[r2SCAN meta-GGA] Rh₂SbTe₆ (R3̄, #148): ΔEf = -0.34 eV per atom
[r2SCAN meta-GGA] Mn₂ZnAs₂ (Ibam, #72): site magnetic moment (max.) = 4.01 μ_B, volume magnetization μ0M = 0.00 T, ferromagnetic stabilization energy relative to the lowest competing magnetic order = -377 meV per magnetic atom
[r2SCAN meta-GGA] YIn₃N₄ (Cmc2₁, #36): ΔEf = -0.49 eV per atom
[r2SCAN+rVV10] rock-salt RbF (Fm-3m): D_calc = 3.98 g/cm^3, energy relative to competing phases = -543 meV atom⁻¹, cohesive energy = 3.78 eV per atom; vs observed: density 3.843 g/cm³ (rock salt, polycrystal), cohesive energy 3.7 eV per atom (from formation heats)
[r2SCAN meta-GGA] Cs₃CdO₂(NO₃) (P1̄, #2): shear modulus G = 6 GPa, tensile modulus = 16 GPa
[r2SCAN+rVV10] BiIr₂O₇ (Imma, #74): D_calc = 9.48 g/cm^3, energy relative to competing phases = 68 meV atom⁻¹, cohesive energy = 4.66 eV per atom, Fermi-level density of states = 0.36 per eV per atom
[SCAN] V₅WO₁₅ (Cm, #8): ΔEf = -2.45 eV per atom
[r2SCAN meta-GGA] W3MnCo4B4 (Pm): D_calc = 12.40 g/cm^3, energy relative to competing phases = 52 meV atom⁻¹, cohesive energy = 6.22 eV per atom, Fermi-level density of states = 0.45 per eV per atom
[r2SCAN meta-GGA] tetragonal beta-Bi₂O₃: atomic volume = 17.4 Å³ per atom; vs observed: volume 16.91 Å³/atom (diffraction)
[r2SCAN+U] Fe₂₃O₂₅ (P1̄, #2): D_calc = 5.63 g/cm^3, energy relative to competing phases = 46 meV atom⁻¹; vs observed: Fe0.92O (alloy, wustite, NaCl type, Fm-3m): density 5.624 g/cm³
[r2SCAN+U] Ga₂CrO₅ (P1̄, #2) (remark: the magnetic order is undecided): site magnetic moment (max.) = 1.74 μ_B, volume magnetization μ0M = 0.27 T, ferromagnetic stabilization energy relative to the lowest competing magnetic order = 0.0 meV per magnetic atom
[r2SCAN meta-GGA] Sr₂Y₂CP₂ (Pnma, #62): calculated Eg = 0.51 eV
[r2SCAN+U+rVV10] SnV₂O₄ (P2₁/c, #14): site magnetic moment (max.) = 1.50 μ_B, volume magnetization μ0M = 0.00 T, ferromagnetic stabilization energy relative to the lowest competing magnetic order = -3.4 meV per magnetic atom
[r2SCAN+rVV10] Bi₄Fe₂O₉ (C2, #5): magnetisation μ₀M with spins free to rotate = 0.00 T, energy of the FM state above the lowest magnetic order (collinear or noncollinear) = 316 meV per magnetic atom
[r2SCAN meta-GGA] CaSi₂Sb (P2/c, #13): ΔEf = -0.42 eV per atom
[r2SCAN meta-GGA] Pd₃Si (I4̄, #82): total magnetic moment per atom = 0.00 Bohr magnetons per atom
[r2SCAN meta-GGA] Mn₄AlSi₃ (Cmcm, #63): atomic volume = 12.6 Å³ per atom
[r2SCAN+DMFT at 600 K with a fixed double counting, paramagnetic] ReFe₁₆Al₃₄ (I4/m, #87), double counting: fixed, bands: r2scan, kelvin: 600: charge gap of the paramagnetic DMFT solution = 0.0 eV, m*/m_band (DMFT) = 1.07, linear specific-heat coefficient γ (DMFT, per f.u.) = 26.8 mJ/(mol K²), largest long-lived local moment along one axis in paramagnetic DMFT = 0.09 μ_B, largest unscreened (instantaneous) local moment along one axis within DMFT = 1.55 μ_B
[r2SCAN meta-GGA] CoPb (P4/nmm, #129): ΔEf = 0.09 eV per atom
[r2SCAN+U] MnFeF₆ (C2/c, #15): max. AM spin splitting = 0.22 eV, average altermagnetic spin splitting = 0.068 eV, energy of the lowest non-altermagnetic order relative to the lowest altermagnetic order = 1.9 meV per magnetic atom
[PET-OMat, harmonic, on a structure that the potential relaxed and DFT didn't] ZnFeAuSe₃ (P222, #16): wavenumber of the lowest-lying q = 0 optical phonon computed with an ML potential (negative for an unstable mode) = -4 cm-1, highest Γ-point phonon frequency without LO-TO splitting (machine-learning potential) = 310 cm-1, lowest vibrational wavenumber among modes that double the unit cell (machine-learned force field, negative when imaginary) = -4 cm-1, highest phonon frequency from a machine-learned interatomic potential = 310 cm-1
[r2SCAN meta-GGA] Hf6Ge (I4/mmm): D_calc = 12.18 g/cm^3, energy relative to competing phases = 196 meV atom⁻¹, cohesive energy = 6.12 eV per atom, Fermi-level density of states = 0.84 per eV per atom
[r2SCAN meta-GGA] GaTi2SiN5 (P-1): D_calc = 4.62 g/cm^3, energy relative to competing phases = 92 meV atom⁻¹, cohesive energy = 5.81 eV per atom
[r2SCAN meta-GGA] Cs₄AgBiTe (R3m, #160): ΔEf = -0.71 eV per atom